Computed values

PBEsol run on Yb3LiK2S6 [#12] (remark: doubtful: a missing or small moment may come from starting with too little spin, or none) finished: near-Fermi-level density of states (DOS, window half-width ≈ 0.4 eV) = 3.102 states/eV per atom
r²SCAN run on Au3Ta [#221] finished: near-Fermi-level density of states (DOS, window half-width ≈ 0.2 eV) = 1.640 states/eV per atom, ⟨v_F⟩ = 2.249 10⁵ m/s, elastic tensor component C11 = 174.4 GPa, elastic tensor component C12 = 184.7 GPa, elastic tensor component C44 = 5.77 GPa
PBEsol run on In3Ag3Y2Gd [#38], (001)-plane biaxial strain: +1% finished: atomic volume = 23 Å³ per atom
PBEsol run on Al5Ga3Sb7As [#160] finished: atomic volume = 28 Å³ per atom
rev-vdW-DF2 run on β-GaSe, -2% [11-20] uniaxial strain finished: atomic volume = 25 Å³ per atom [expt.: unstrained GaSe (P63/mmc): volume = 24.13 Å³/atom (diffraction)]
rMGGAC run on 2H-NbS2 [#194], -1% [11-20] uniaxial strain finished: computed band-gap energy = 0.0 eV [expt.: unstrained NbS2 (P63/mmc): band gap = 0 eV (a metal, no gap)]
PET-OMAD-S (machine-learned potential) run on Al4W2NbTa2 [#12] finished: isotropic shear modulus μ (Hill approximation) = 70.81 GPa, isotropic Young's modulus in the Voigt–Reuss–Hill (VRH) scheme = 185.9 GPa, Poisson's ratio (Hill) = 0.313, longitudinal sound velocity v_l (polycrystalline) = 4.938 km/s, transverse elastic wave velocity in the polycrystal = 2.576 km/s, Debye temperature Θ_D from the average sound velocity = 339.9 K
HSE06+BSE run on C6H2Br4 [#14], fixed C6H2Cl4 cell finished: binding energy of the lowest Q = 0 exciton = 1.058 eV, index of refraction at 589 nm (excitons included) = 2.248
PBEsol run on ZnBeO2 [#122] finished: elastic tensor component C33 = 208.9 GPa, elastic tensor component C44 = 119.6 GPa, Poisson's ratio (Hill) = 0.296, longitudinal sound velocity v_l (polycrystalline) = 7.667 km/s, transverse elastic wave velocity in the polycrystal = 4.125 km/s, Debye temperature Θ_D from the average sound velocity = 659.2 K
r2SCAN50 run on MoSbF6 [#148], fixed MoBiF6 cell finished: magnetic moment = 0.4 μB/atom
r²SCAN run on AlPt2 [#51], +3% biaxial strain in (001), no Poisson relaxation finished: mean NN distance = 2.631 Å, minimum distance from Al to its nearest neighbors = 2.570 Å, maximum first-shell Al–neighbour separation r_max = 3.076 Å
rSCAN run on Mn3WO6 [R-3], -0.5% uniaxial strain along [11-20] (remark: not the ground state; doubtful) finished: effective mass of electrons = 1.79 mₑ